DFT results

SiGe (space group C2/m, #12), under biaxial strain of +0.75% in the (100) plane
functional: GLLB-SC
m$_h$* (harmonic average over directions): 0.143 m₀

W7Mo (space group C2/m), +2.4% biaxial strain in the (001) plane
functional: DFT (r2SCAN)
first-shell W bond distance (max.): 2.807 Å
lattice strain perpendicular to the (001) planes: -1.855 %

Sn$_2$Si$_2$Ge$_3$C (space group Cm, #8), under biaxial strain of +1.5% in the (100) plane
functional: DFT-PBE
a: 14.78 Å
lattice constant b: 3.939 Å
unit cell dimension c: 7.054 Å
theoretical density: 4.803 g/cm³
average nearest-neighbor distance: 2.307 Å
distance from carbon to the closest atom in its first coordination shell: 2.075 Å

AlInGa₂O₆ (space group #146)
functional: MACE-MPA-0 (machine-learned potential)
bulk modulus B$_0$: 186 GPa

TaMoSTe$_3$ (space group P3m1, #156)
functional: DFT (LDA)
average DOS within approximately ±0.2 eV of the Fermi level: 0.597 states/eV per atom

rock-salt LaTe (space group Fm-3m, #225)
functional: DFT-PBE
bulk modulus B$_0$: 55 GPa
lab value: bulk modulus 60.6 GPa

SnGeO$_4$ (space group Pmn2$_1$, #31), under uniaxial strain of +2% in the [100] direction
functional: DFT-PBEsol
first-shell Sn bond distance (max.): 2.071 Å
mean lateral strain ε$_{lat}$: -0.682 %

Fe$_3$SO$_6$ (space group R3, #146)
functional: DFT (r2SCAN)
cell volume per atom: 12 Å³/atom